First-principles data

compound; symmetry; system; measured; functional; remark; cell volume per atom [Å³/atom]
HfS₂Br₂; C2/m; (001) biaxial strain, ε = +1.5%; -; HSE06+D3; -; 27.3
Ag3CuTl4Te8; P-4; -; -; r²SCAN; -; 34.3
In2AlN3; P-3m1; -; -; PET-OMAD-S (machine-learned potential); -; 11.1
Cd₂SnZnO₄; P2/m; at a pressure of 16 GPa; -; PBEsol; -; 11.9
Zn4MnSe4Te; I-4; -; -; PBEsol; -; 23.8
LaCo2B2; I4/mmm; -; -; r²SCAN; -; 13.2
Ca₃Hf₂S₇; I4/mmm; -; -; r²SCAN; -; 24.0
C₁₂H₁₂S₄; P2₁/c; -; volume = 10.66 Å³/atom (296 K, diffraction); rVV10; -; 10.1
Sr₃CaZr₄O₁₂; P4̄2m; -; -; rigid-ion Morse (force field); -; 13.9
Ba₂Zn₂Se₃S; C2/m; -; -; r²SCAN; -; 34.6
SnCl₃F₃Si; C2/m; -; -; rVV10; -; 23.2
Ag₅Cu₃; Amm2; under uniaxial strain of -0.8% in the [010] direction; -; PBEsol; -; 14.7
HfNi₄S₄; I4̄2m; -; -; AM05; -; 16.1
BaCu₄P₂; R3̄m; (0001) biaxial strain, ε = -3%; -; PBEsol; -; 15.5
TaNb5C6; Amm2; -; -; PBEsol; -; 11.3
VSn; P6/mmm; (101̄0) biaxial strain, ε = +2%; -; PBEsol; -; 19.8
Ag2AuSn4; R-3m; at 2.5 GPa; -; PET-OMat-S (machine-learned potential); -; 24.0
Ag5Sn2; P-1; -; -; r²SCAN; -; 19.4
In₄GaN₄As; I4̄m2; -; -; PET-MAD-S 1.6 (machine-learned potential); -; 16.6
CdHg₃Zn₃Te₇; R3m; -; -; LDA+U; -; 30.6
PbCd₂Se₂Te; P3m1; -; -; PBEsol; -; 25.7
Sc₃CoAg₂; Cmmm; (001) biaxial strain, ε = +2.4%; -; LDA; -; 17.4
Hf₂OCl₅; I4/mmm; -; -; PBEsol; -; 26.8
AuAg₂Te₂; C2/m; (010) biaxial strain, ε = +2.4%; -; PET-MAD-S 1.6 (machine-learned potential); -; 25.6
HfSn3O8; P422; -; -; PBEsol; -; 11.1
PdNiInSn; P4mm; -; -; vdW-DF2; -; 21.1
KNdO₂; R3̄m; -; -; PBEsol; -; 16.9
Ga₂SiGeO₆; P31m; -; -; TPSS; -; 12.4
FeAu₈; I4/mmm; -; -; PBEsol; -; 16.5
AgBiSe₂ (silver bismuth diselenide); R3m; -; AgBiSe2 (R-3m): volume = 24.77 Å³/atom (diffraction); MN15; -; 29.0
CdZn4S3Se2; I-4m2; -; -; PBEsol; -; 21.5
InS (indium(II) sulfide); Pnnm; under uniaxial strain of +3% in the [100] direction; unstrained InS (Pnnm): volume = 23.29 Å³/atom (diffraction); PBEsol; doubtful: it relaxed to a cell whose proportions differ from the given one's by over 8%; 23.3